Computed values

According to r2SCAN+rVV10, HfVTe [P4/nmm] has a crystallographic density Dx of 8.91 g/cm^3, an energy relative to competing phases of 97 meV atom⁻¹, a cohesive energy (E_coh) of 5.15 eV atom⁻¹ and a total DOS at the Fermi energy of 0.31 per eV per atom.
According to r2SCAN+rVV10, magnesium fluoride (MgF2) [P2/m, No. 10] has a surface area fraction of the dominant form on the equilibrium crystal shape of 30 % and an equilibrium morphology sphericity of 0.80.
At the the study of doping limits (r2SCAN, against HSE06's band edges) level, RuSi2 [Cmce, No. 64] shows a Fermi-level limit for hole doping, measured upward from the top of the valence band of -0.69 eV and a CBM energy minus n-type Fermi-level pinning energy of 0.13 eV.
According to r²SCAN, lithium tungsten oxide (Li2WO4) [P-1, No. 2] has a crystallographic density Dx of 5.03 g/cm^3, an energy relative to competing phases of 25 meV atom⁻¹ and a cohesive energy (E_coh) of 5.61 eV atom⁻¹.
According to HSE06, Mg3GeS4 [Pm-3m, No. 221] has a theoretical VBM–CBM gap of 0.00 eV.
At the HSEsol level, Mg6Cd2InSe9 [P1] shows a formation energy per atom of -1.12 eV atom⁻¹.
At the r2SCAN+rVV10 level, MnO2 [Pnma] shows a site magnetic moment (max.) of 2.45 μ_B, a saturation magnetization of 0.00 T and an energy by which FM order is favored over the best competing order of -54 meV per magnetic atom. Experimentally, MnO2 (P42/mnm) has an ordered moment of 2.34 μB (for Mn).
At the r²SCAN level, SnO(SO4) [C2/c, No. 15] shows an atomic volume of 13.2 Å³/atom.
At the RPBE against the same mixture relaxed again level, Sc4Hf2Ta4SnC8 [P2/m] (compare: mixture) shows a ΔE_RPBE vs. competing-phase mixture of 58 meV atom⁻¹.
According to r2SCAN+U, HfTi3O8 [P-4m2] has a net magnetic moment μ of 0.00 Bohr magnetons per atom.
According to learned potential, on a structure that it relaxed and DFT didn't, the (111) face of CaCu6O8 [Fm-3m, No. 225] (slab: large) has a MLIP adsorption energy of OH at the MLIP-relaxed geometry, without DFT relaxation of 0.82 eV, a MLIP adsorption energy of OOH at the MLIP-relaxed geometry, without DFT relaxation of 4.24 eV and a MLIP adsorption energy of NH3 at the MLIP-relaxed geometry, without DFT relaxation of -0.69 eV.
According to r²SCAN, the (11-20) face of Ba3Sc2Te2O12 [P-6m2, No. 187] has a surface energy of 0.76 J m-2.
According to r2SCAN+U, barium manganese fluoride (BaMnF4) [Cmc21, No. 36] has an atomic volume of 15.9 Å³/atom. In the lab, it shows a volume of 15.93 Å³/atom (255 K, diffraction).
At the r²SCAN level, ZrVZn4 [P4/mmm, No. 123] shows a theoretical VBM–CBM gap of 0.00 eV.
At the PBEsol level, Ta4VSi3 [I4/mcm] shows a shear modulus μ of 124 GPa and a modulus of elasticity of 315 GPa.
At the HSE06 level, Ge2Si17 [Imma, No. 74] shows a theoretical direct gap Eg^dir of 0.86 eV, a theoretical electronic band gap Eg with SOC included of 0.82 eV, a crystallographic density Dx of 2.67 g/cm^3 and an energy relative to competing phases of 5 meV atom⁻¹.